According to LAK, Se$_4$VW (P-6m2, hexagonal) (ε_[1-100] = -0.75%, uniaxial) has a magnetization M of 0.16 μ_B/atom.
According to WC, CNNbV (P3m1, trigonal) has a density of states N(E) averaged over approximately E$_F$ ± 0.2 eV of 0.528 states/eV per atom and an average Fermi velocity of 3.545 10⁵ m/s.
At the DFT-LDA level, wurtzite CdSe (P63mc) shows an elastic stiffness coefficient c$_{13}$ of 42.65 GPa, an elastic stiffness coefficient c$_{33}$ of 92.20 GPa, an elastic stiffness coefficient c$_{44}$ of 13.84 GPa, a ν (Hill average) of 0.373, a speed of sound (longitudinal, polycrystalline) of 3.687 km/s and an aggregate shear-wave velocity V$_S$ of 1.660 km/s. Measurements on it find a C13 of 39.3 GPa (hexagonal, single crystal, constant electric field), a C33 of 83.6 GPa (single crystal, 298 K), a C44 of 13.4 GPa, a Poisson's ratio of 0.37, a longitudinal speed of sound of 3.86 km/s (300 K) and a transverse speed of sound of 1.59 km/s.
According to DFT (PBE), NSc (P6$_3$mc, hexagonal) (at the lattice parameters of InN) (remark: without LO-TO splitting) has a highest-frequency Γ mode without LO–TO splitting of 505 cm-1. When NSc (Fm-3m) is measured, the highest zone-centre phonon is 340.7 cm⁻¹ (film, spectroscopic ellipsometry).
According to rev-vdW-DF2, MnSnN2 (P3m1) has a computed energy gap of 0.00 eV.
At the MACE-MPA-0 (machine-learned potential) level, CIn$_2$O (Imma, orthorhombic) shows an arithmetic mean of the Voigt and Reuss shear moduli of 46.10 GPa, a Hill-averaged Young's modulus of 123.6 GPa, a maximum phonon frequency at Γ (simulation cell) of 493.4 cm-1 and an energy relative to the R-3m ordering of -10.68 meV/atom.
At the PET-MAD-S 1.6 (machine-learned potential) level, cubic RbPbI3 (Pm-3m) shows a formation energy of -1.24 eV atom⁻¹.
At the r2SCAN meta-GGA level, ZnCr2O4 (Fd-3m) (-1.2% biaxial strain in the (001) plane) (remark: not the ground state) shows a cell volume per atom of 10.2 Å³/atom. Experimentally, unstrained ZnCr2O4 (Fd-3m) has a volume of 10.32 Å³/atom (298 K, diffraction).
According to MACE-MPA-0 (machine-learned potential), BiO2 (P42/mnm) (at 8 GPa) has a cell volume per atom of 15.0 Å³/atom. When BiO2 (P21/m) at ambient pressure is measured, the volume is 23.80 Å³/atom (298 K, diffraction).
At the DFT-LDA level, PdPt (R-3m) shows a density of states N(E) averaged over approximately E$_F$ ± 0.2 eV of 1.786 states/eV per atom and an average Fermi velocity of 3.595 10⁵ m/s.
At the MACE-MPA-0+D3(BJ) (machine-learned potential) level, Al$_3$As$_4$In (P-43m, cubic) (ε_[110] = -0.5%, uniaxial) shows a cell volume per atom of 24.0 Å³/atom.
According to HSE06 hybrid DFT, AsNb$_6$P$_5$ (C2, monoclinic) (ε_[100] = +3%, uniaxial) has a computed energy gap of 0.00 eV.